crystal  symmetry  case  theory  remark  result  measured
InGaS2  -  2D form, -0.5% uniaxial strain along a shortest lattice vector  PBE  -  electron affinity χ 4.4 eV  -
HgZnS2  R3m  -  PBE  -  a-axis length 4.029 Å; length of lattice vector c 19.99 Å; calculated density 5.852 g/cm^3; ⟨dNN⟩ 2.417 Å; shortest center-to-vertex distance in the Zn coordination polyhedron 2.341 Å; longest Zn–neighbour distance in the first coordination sphere 2.429 Å  -
Ga2Al2SnO8  C2/m  -  PBEsol  -  heat of formation -2.3 eV/atom  -
B20 osmium monosilicide  -  -  r²SCAN  -  calculated energy band gap 0.6 eV  band gap 0.34 eV (cubic)
Sc2TaVO8  I-4, No. 82  -2% biaxial strain in the (001) plane  B3LYP  -  calculated smallest valence-to-conduction band gap at the same k-point 4.428 eV  -
In2GeGa2Te5  R3m, No. 160  -1% biaxial strain in the (0001) plane  PBEsol  -  V/N 26 Å^3/atom  -
ZrTi2Ni2Si3  Pm, No. 6  -  LAK  -  density of electronic states g(E) within roughly 0.2 eV on either side of the Fermi level 0.932 states/eV per atom  -
tetragonal lithium indium oxide  -  -2.4% biaxial strain in the (001) plane  PET-MAD-S 1.6 (machine-learned potential)  -  softest optical mode frequency at q = 0 (negative if unstable) 141.2 cm^-1  -
Ga2TeS  Fmmm, No. 69  -  SCAN  -  calculated energy band gap 0.0 eV  -
AuCuSn2  P-3m1  -  optB88-vdW  -  heat of formation 0.0 eV/atom  -
Co2Ag  P-3m1, No. 164  -  PET-OMat-S (machine-learned potential)  without LO-TO splitting  highest optical phonon frequency at Γ 277 cm^-1  -
SiGe  P3m1, No. 156  -  PBEsol  without LO-TO splitting  highest optical phonon frequency at Γ 469 cm^-1  Si0.5Ge0.5 (diamond-type random alloy, Fd-3m): highest zone-centre phonon 490 cm⁻¹ (film, 300 K, Raman scattering)